DFT results

- Ti₂SiGe (No. 47), +1% equibiaxial strain in (001): PET-OMat-S (machine-learned potential) strain energy per atom 2.402 meV/atom, average in-plane stress (tensile positive) 2.421 GPa
- GaInO₃ (No. 148): PBEsol calculated band gap Eg 1.67 eV [measured: GaInO3 (β-Ga2O3 type, C2/m): band gap = 3.3 eV (approximate)]
- Cd₂SSe (No. 115), -2.4% equibiaxial strain in (001): PBEsol calculated band gap Eg 0.57 eV
- La₃Ag₃Si₂Ge (No. 174): PET-OMAD-S (machine-learned potential) atomic volume 21.9 Å³/atom
- Sb₂S₃, atomically thin sheet: optB88-vdW ionisation energy 5.63 eV
- GaSe, atomically thin sheet, uniaxial strain εyy = -3%, y in-plane and ⊥ shortest lattice vector: MACE-MPA-0 (machine-learned potential) minimum optical phonon frequency ω_min at the Γ point (imaginary modes negative) 57.56 cm-1
- PtCu₂Al₃ (No. 42), at 3 GPa: r2SCAN distance from Al to its farthest first-shell neighbor 3.250 Å, (V − V0)/V0 -2.046 %
- In₅PAs₄ (No. 8): PET-OMat-S+D3(BJ) (machine-learned potential) minimum optical phonon frequency ω_min at the Γ point (imaginary modes negative) 45.61 cm-1
- Mg₂CdZnO₄ (No. 6), +1.6% equibiaxial strain in (001): AM05 atomic volume 13.2 Å³/atom
- ZrNBr (No. 59), +1.6% equibiaxial strain in (001): HSE06@PBE calculated band gap Eg 2.96 eV
- CdZnO₂ (No. 115): PET-OMat-S (machine-learned potential) atomic volume 14.5 Å³/atom
- InAlO3 (R3m): GW (G₀W₀@PBE) calculated direct band gap 1.781 eV
- Hf₃Zr₅N₈ (No. 156): MACE-MPA-0 (machine-learned potential) (remark: without LO-TO splitting) highest Γ-point phonon frequency 603 cm-1
- W₂MoReS₈ (No. 44), -1.2% [100] uniaxial strain: PBE+D3(BJ) atomic volume 17.2 Å³/atom
- Cd₃MnTe₄ (No. 25), +1.5% equibiaxial strain in (001): r2SCAN electron effective mass 0.14 mₑ
- InGaNSb (No. 8), same cell size and shape as InAlNSb: r2SCAN calculated band gap Eg 0.00 eV
- PbSi₂N₄ (No. 9): HSE06 calculated direct band gap 2.473 eV
- TiTaO₄ (No. 65): HSEsol calculated band gap Eg 0.00 eV
- SiGeO₄ (No. 18): HSE06@PBE calculated band gap Eg 4.78 eV
- CdSnO₃ (No. 155), +3% (0001) biaxial strain, out-of-plane dimension fixed: PBEsol minimum optical phonon frequency ω_min at the Γ point (imaginary modes negative) 64.01 cm-1
- SiMo4Ge7 (Pm), +1% biaxial strain in the (001) plane: rev-vdW-DF2 electronic DOS in a window of about ±0.4 eV centered on the Fermi energy 0.153 states/eV per atom, strain energy per atom 3.134 meV/atom, average in-plane stress (tensile positive) 3.059 GPa
- InGaPAs (No. 25): LDA atomic volume 23.4 Å³/atom
- Na₃BiSe₃ (No. 198), at 1 GPa: PBE+D3(BJ) electron effective mass 0.85 mₑ
- GeSc₂Te₄, atomically thin sheet, uniaxial Δa/a0 = +0.8%, with a the shortest lattice vector: PBEsol ionisation energy 5.31 eV
- Sc₃TaO₇ (No. 65): MACE-MPA-0+D3(BJ) (machine-learned potential) atomic volume 11.8 Å³/atom
- Al2PBi (R-3m), -1.2% biaxial strain in the (0001) plane: PET-MAD-S 1.6 (machine-learned potential) strain energy per atom 3.075 meV/atom, average in-plane stress (tensile positive) -2.027 GPa
- Mg₆SSe₃Te₂ (No. 156): PET-OMat-S+D3(BJ) (machine-learned potential) shear modulus (VRH average) 12.10 GPa, E_VRH 33.34 GPa, elastic constant C11 65.66 GPa, elastic constant C12 40.61 GPa, elastic constant C13 33.14 GPa, elastic constant C33 66.61 GPa
- TaSbO₅ (No. 10), -2.4% equibiaxial strain in (001): PET-MAD-S 1.6 (machine-learned potential) strain energy per atom 22.48 meV/atom, average in-plane stress (tensile positive) -12.44 GPa
- Cd₆S₅Se (No. 156): WC electron effective mass 0.10 mₑ
- Sc₂InAlO₆ (No. 8): MACE-MPA-0 (machine-learned potential) (remark: without LO-TO splitting) highest Γ-point phonon frequency 679 cm-1
- SiO₂ (No. 33), [100]–[010] shear strain: +0.75%: HSE06 calculated direct band gap 7.446 eV [measured: unstrained SiO2 (P42/mnm): optical gap = 8.75 eV (single crystal, 290 K, optical absorption threshold)]
- BiSc₃Se₃Te₃, atomically thin sheet: MACE-MPA-0 (machine-learned potential) E_f -1.14 eV atom⁻¹